compound & space group & system & method & remark & result & measured \\
\hline
GeSi$_3$O$_8$ & C2/m & +0.75% biaxial strain parallel to (100) & PBEsol & - & hole mass (harmonic mean over directions) 1.242 m_e; energy relative to the unstrained cell 1.404 meV/atom; mean in-plane stress, positive in tension 3.981 GPa & - \\
Ba$_3$Fe$_2$O$_5$Se & P4/mmm & - & MACE-MPA-0 (machine-learned potential) & - & volume 17.7 Å³ per atom & - \\
ScHg2SbO6 & Fm-3m & on the lattice of ScCd2SbO6 & PBEsol & - & theoretical band gap 0.00 eV & - \\
Y$_3$Si$_6$N$_{11}$ & P4bm & at 1.5 GPa & r²SCAN & doubtful & mean electron mass 1.96 electron masses & - \\
In$_2$GaAl$_2$As$_5$ & Imm2 & - & LDA & - & energy of formation -0.34 eV per atom & - \\
Li$_2$TaNbO$_6$ & R$\bar{3}$ & +2.4% biaxial strain parallel to (0001) & PBEsol & - & lattice constant a 5.290 Å; lattice constant c 13.50 Å; density 5.844 g/cm³; mean distance to the nearest neighbour 2.003 Å; shortest distance from Li to its first shell of neighbours 2.065 Å; longest distance from Li to its first shell of neighbours 2.065 Å & - \\
In$_2$Ga$_3$Sb$_5$ & Imm2 & uniaxially strained by -3.6% along [100] & PBEsol & - & energy relative to the unstrained cell 9.272 meV/atom; uniaxial stress, positive in tension -2.611 GPa & - \\
Sn$_3$Si & P3m1 & -1% biaxial strain parallel to (0001) & PBE & - & energy relative to the unstrained cell 2.453 meV/atom; mean in-plane stress, positive in tension -1.081 GPa & - \\
SrCaRu2O6 & Amm2 & +1.6% uniaxial strain along [001], other dimensions held & AM05 & doubtful & net moment 0.00 μB per atom & - \\
GaAlNP & Pmm2 & +1% biaxial strain in the (001) plane & PBEsol & doubtful & density of states within about 0.2 eV of the Fermi level 0.029 states/eV per atom & - \\
orthorhombic ZnSiN2 & Pna21 & +1% biaxial strain in the (010) plane & PBE & - & static permittivity 10.3 & - \\
GaAlO$_3$ & R$\bar{3}$ & - & HSE06@PBE & - & theoretical band gap 5.88 eV & GaAlO3 (alloy, R-3c): band gap = 6.45 eV (film, XPS energy-loss onset) \\
TiNbMo$_2$ & Imm2 & uniaxially strained by -0.8% along [100] & PBE & - & theoretical band gap 0.00 eV & - \\
BaSr$_2$Ti$_2$SnO$_9$ & P3m1 & +2% biaxial strain parallel to (11$\bar{2}$0) & rSCAN & - & theoretical band gap 2.82 eV & - \\
LuGaO$_3$ & R3c & - & LDA & - & lowest optical phonon at the zone centre (negative if imaginary) 127.8 cm⁻¹; mean electronic relative permittivity 4.459; long-wavelength refractive index (mean over directions) 2.112; birefringence (extraordinary less ordinary index) -0.050 & - \\
Al$_3$B$_3$N$_4$Sb$_2$ & Cm & - & PET-OMAD-S (machine-learned potential) & - & lowest optical phonon at the zone centre (negative if imaginary) -77.96 cm⁻¹ & - \\
PdNi$_3$SiGe$_3$ & Pm & - & MACE-MPA-0 (machine-learned potential) & without LO-TO splitting & top optical phonon 342 cm⁻¹ & - \\
Mn$_4$C$_2$AsCl & P$\bar{6}$m2 & - & PBEsol & - & volume 11.2 Å³ per atom & - \\
hexagonal perovskite rubidium nickel chloride & - & - & r²SCAN & - & volume 24.8 Å³ per atom & volume = 24.74 Å³/atom (diffraction) \\
rhombohedral bismuth ferrite & R3c & -3% biaxial strain parallel to (0001) & PET-OMat-S (machine-learned potential) & not the ground state & volume 12.5 Å³ per atom & unstrained BiFeO3 (R3c): volume = 12.40 Å³/atom (10 K, diffraction) \\
MgZnSe$_2$ & R3m & - & PBE & - & elastic constant C13 34.21 GPa; elastic constant C33 86.61 GPa; elastic constant C44 13.44 GPa & - \\
CoPt$_2$NiGe$_4$ & Pm & - & r²SCAN & - & volume 14.7 Å³ per atom & - \\
monoclinic ZrO2 & P21/c & - & SevenNet-l3i5+D3(BJ) (machine-learned potential) & - & volume 12.0 Å³ per atom & volume = 11.88 Å³/atom (diffraction) \\
MnSiCl$_6$ & R3 & - & LDA & - & energy of formation -1.31 eV per atom & - \\
W$_5$Mo$_2$ & I4/mmm & -1.2% biaxial strain parallel to (001) & PBEsol & - & volume 15.5 Å³ per atom & - \\
Si$_5$GeN$_8$ & Pm & +3% equibiaxial strain in (001), other strain components zero & GFN1-xTB (tight binding) & - & mean electron mass 0.97 electron masses & - \\
K$_3$IBr$_2$ & P$\bar{3}$m1 & - & LDA & - & elastic constant C33 24.58 GPa; elastic constant C44 15.49 GPa & - \\
orthorhombic WSnO$_4$ & - & - & r²SCAN & - & volume 13.7 Å³ per atom & volume = 13.65 Å³/atom (diffraction) \\
wurtzite InSb & P63mc & - & HSE06 & - & theoretical smallest direct gap 0.231 eV & InSb (sphalerite, F-43m): band gap = 0.17 eV (300 K, direct) \\
Ag$_3$Cu$_3$AlSn & Pm & - & PBE+D3(BJ) & - & density of states within about 0.2 eV of the Fermi level 0.286 states/eV per atom & - \\
B2 ScAl & Pm-3m & - & PBE & - & bulk modulus 76 GPa & - \\
Mg$_2$PdZn & P4/mmm & - & PET-OMat-S (machine-learned potential) & without LO-TO splitting & top optical phonon 277 cm⁻¹ & - \\